{"compound": "Ga3Nb3N8", "space_group": "Pm", "method": "SevenNet-l3i5 (machine-learned potential)", "volume [Å³ per atom]": 14.2}
{"compound": "Ga2SeS", "space_group": "P-3m1", "method": "MACE-MPA-0+D3(BJ) (machine-learned potential)", "volume [Å³ per atom]": 23.5}
{"compound": "LiOH", "space_group": "P4/nmm", "method": "PBEsol+D3(BJ)", "volume [Å³ per atom]": 7.9, "observed": "volume = 9.08 Å³/atom (diffraction)"}
{"compound": "BiSbTe3", "space_group": "P2_1/m", "method": "PBE+D3(BJ)", "volume [Å³ per atom]": 32.5}
{"compound": "Si6GeCSn4", "space_group": "C2", "method": "DFT (PBEsol)", "volume [Å³ per atom]": 22.4}
{"compound": "marshite (CuI)", "method": "GFN1-xTB (tight binding)", "volume [Å³ per atom]": 29.7, "observed": "volume = 27.74 Å³/atom (diffraction)"}
{"compound": "InSc2GaO6", "space_group": "R3", "method": "MACE-MPA-0 (machine-learned potential)", "volume [Å³ per atom]": 11.8}
{"compound": "Ga2AlAs2Sb", "space_group": "Imm2", "method": "DFT (PBEsol)", "volume [Å³ per atom]": 24.7}
{"compound": "Ga3PAs2", "space_group": "P3m1", "method": "DFT (PBE)", "volume [Å³ per atom]": 23.1}
{"compound": "ScIn2AlN4", "space_group": "P2/m", "method": "MACE-MPA-0 (machine-learned potential)", "volume [Å³ per atom]": 11.5}
{"compound": "MnNiTe2", "space_group": "P-3m1", "method": "MACE-MPA-0 (machine-learned potential)", "volume [Å³ per atom]": 20.8}
{"compound": "HfMoSi", "space_group": "Pnma", "method": "DFT (PBEsol)", "volume [Å³ per atom]": 16.2}
{"compound": "VHfS4", "space_group": "P2/m", "method": "DFT-LDA", "remark": "doubtful", "volume [Å³ per atom]": 17.7}
{"compound": "antiperovskite Fe4N", "method": "DFT (PBE)", "volume [Å³ per atom]": 10.9, "observed": "Fe4N (P-43m): volume = 10.89 Å³/atom (diffraction)"}
{"compound": "WNi", "space_group": "P4/mmm", "method": "PET-OMat-S (machine-learned potential)", "volume [Å³ per atom]": 13.4}
{"compound": "SiGe3O8", "space_group": "C2", "method": "DFT (PBEsol)", "volume [Å³ per atom]": 14.7}